| formula | space group | case | measured | theory | remark | result |
|---|---|---|---|---|---|---|
| monoclinic InAl2As2Sb | Pm, no. 6 | - | - | GGA-PBEsol | - | formation enthalpy -0.2 eV per atom |
| perovskite Ti3AlC | - | - | - | HSEsol | - | calculated energy gap 0.0 eV |
| tetragonal Sr2Cu2CoO2S2 | I4/mmm, no. 139 | - | - | GGA-PBEsol | - | softest optical mode frequency at q = 0 (negative if unstable) 72.04 cm^-1 |
| tetragonal Al2BP3 | I-4m2, no. 119 | - | - | HSE06 hybrid DFT | - | calculated direct band gap 1.902 eV |
| alpha-AgGaO2 | - | -1% uniaxial strain along [11-20] | unstrained AgGaO2 (3-layer polytype, R-3m): highest zone-centre phonon = 674 cm⁻¹ (powder, Raman) | GGA-PBEsol | without LO-TO splitting | highest optical phonon frequency at Γ 655 cm^-1 |
| triclinic K3ZnF6 | P-1, no. 2 | - | - | GGA-PBEsol | - | softest optical mode frequency at q = 0 (negative if unstable) 42.69 cm^-1 |
| rhombohedral Ga2SeS | R3m, no. 160 | - | - | r2SCAN+rVV10 | doubtful: it includes the strain energy of another functional's geometry | formation enthalpy -0.4 eV per atom |
| CaO | - | - | static permittivity = 11.8 (NaCl type) | r2SCAN meta-GGA | - | static dielectric constant 14 |